Calculated properties

Compound, Symmetry, experimental value, Method, Volume [Å³/atom]
wurtzite InAs, P63mc, InAs (F-43m): volume = 27.79 Å³/atom (diffraction), PET-OMAD-S (machine-learned potential), 28.3